| compound | space group | case | method | remark | result | expt. |
|---|---|---|---|---|---|---|
| KNi4O8 | R-3m | - | r²SCAN | - | average volume per atom 14 Å³ per atom | - |
| Zr4Mo3C2N2 | I4/mmm | - | r²SCAN | - | average volume per atom 14 Å³ per atom | - |
| Ca4Bi6O13 | Amm2 | - | HSE06 | - | calculated E_g^SOC 2.79 eV | band gap = 2.82 eV (powder, diffuse reflectance) |
| Bi2Ge2O7 | Fd-3m | - | r²SCAN | - | magnetic moment per atom 0.0 μ_B/atom | - |
| Zr5N6 | Cmcm | - | r²SCAN | - | shear elastic modulus 112 GPa; E 289 GPa | - |
| Cs2HgInBi2 | Ibam | - | r2SCAN+rVV10 | - | enthalpy of formation -0.4 eV atom⁻¹ | - |
| Ta5Ge3B | P63/mcm | hydrogen interstitial | r²SCAN | - | interstitial hydrogen binding energy -0.96 eV; relaxation volume of one H interstitial 3.8 Å³; change in the cell's net magnetic moment due to a single hydrogen interstitial 0.00 μB | - |
| Ba3IrO6 | R-3c | - | HSE06 | - | calculated lowest direct bandgap 2.30 eV | - |
| Zr24AsO47 | P1 | - | PBEsol | - | average volume per atom 12 Å³ per atom | - |
| Ag2CdGeTeSe3 | Cm | - | r2SCAN+rVV10 | - | incompressibility 47 GPa | - |
| Li2InRhF8 | P21212 | - | r²SCAN | - | area-averaged γ of the equilibrium crystal shape (ECS) 0.67 J/m^2; percentage of total facet area from the dominant form in the equilibrium morphology 36 %; elongation of the Wulff shape 1.12; formation energy of a 5 nm nanoparticle -2.540 eV atom⁻¹ | - |
| CsY3Hf2O9 | R-3m | - | r2SCAN+rVV10 | - | average volume per atom 14 Å³ per atom | - |
| BiRuO4 | P21/c | - | r²SCAN | - | calculated energy band gap 0.5 eV | - |
| Ti13Se12S14 | P-3m1 | - | r2SCAN+rVV10 | - | magnetic moment per atom 0.0 μ_B/atom | - |
| Sr2Ru2O7 | Fd-3m | - | r²SCAN | - | magnetic moment per atom 0.0 μ_B/atom | - |
| Ti3As3Te | I-43m | - | PBEsol | - | enthalpy of formation -0.8 eV atom⁻¹ | - |
| ThZrMn18Co20 | I4/m | - | r²SCAN | - | average volume per atom 12 Å³ per atom | - |
| PbBi30TcSe40S8 | P1 | - | r2SCAN+rVV10 | the magnetic order is undecided | largest local moment 2.00 μB; magnetization 0.01 T; FM stabilisation energy against the most favourable competing order -1 meV per magnetic atom | - |
| Tb3Pd3Ga8(132) surface | Cmcm | - | r²SCAN | - | workfunction 4.0 eV | - |
| CaSn2Ge(SO4)6 | R3 | - | r2SCANh | - | calculated energy band gap 4.2 eV | - |
| Bi2Cu4Sc3O6(0001) surface | P-3m1 | - | r²SCAN | - | γ_surf 0.1 J/m^2 | - |
| Y2SeS2 | Ibca | - | r2SCAN+rVV10 | - | incompressibility 66 GPa | - |
| TiCoGe(110) surface | F-43m | - | r²SCAN | - | γ_surf 1.8 J/m^2 | - |
| Rb3CuSi4 | Pmmn | - | r²SCAN | - | average volume per atom 31 Å³ per atom | - |